1. rhombohedral CaIn2PbBr6 (R3), +3% axial strain along [0001] at fixed cross-section: sX-LDA theoretical minimum direct band gap 3.506 eV
2. NbRu2Pt (P4/mmm): PBEsol+SOC (remark: doubtful: it includes the strain energy of another functional's geometry) heat of formation -0.40 eV/atom
3. Cd5Se4Te (R3m): TASK CBM effective mass 0.14 mₑ
4. monoclinic Ba2CdB2O6 (C2/m): HSE06 a-axis length 9.694 Å, unit cell dimension b 5.353 Å, unit cell dimension c 6.626 Å, density ρ 5.548 g/cm^3, mean distance to the closest neighbouring atom 1.709 Å, conventional unit-cell parameter β 118.5 degrees; vs lab value: a = 9.63 Å (on the paper's own axes)
5. tetragonal Si3Ge2Sn (I-4m2), -3.6% uniaxial strain parallel to [001]: PET-MAD-S 1.6 (machine-learned potential) (remark: without LO-TO splitting) highest phonon wavenumber at q = 0 (without LO–TO splitting) 465 cm-1
6. Mg2Ti2Au2AgZn (P-4m2): PBEsol incompressibility 116 GPa
7. rhombohedral GdCuO2 (R-3m): PBEsol mean atomic volume 15.7 Å³/atom
8. trigonal Mg8SeTe7 (P3m1): PBEsol theoretical E_g 2.03 eV
9. monoclinic La4AlGa3 (Cm): MACE-MPA-0 (machine-learned potential) heat of formation -0.55 eV/atom
10. trigonal Ba2SrAs2 (P-3m1), +0.75% (0001) biaxial strain: HSE06 theoretical E_g 0.90 eV
11. cubic Ca2AlTaO6 (Fm-3m): r2SCAN density ρ 5.657 g/cm^3, mean distance to the closest neighbouring atom 2.050 Å, a-axis length 7.669 Å, mean bond length at the Ca site for 12-fold coordination 2.712 Å
12. monoclinic RbCs2K2F5 (C2/m): r2SCAN+rVV10 (remark: doubtful) orientationally averaged effective hole mass (harmonic average) 5.057 mₑ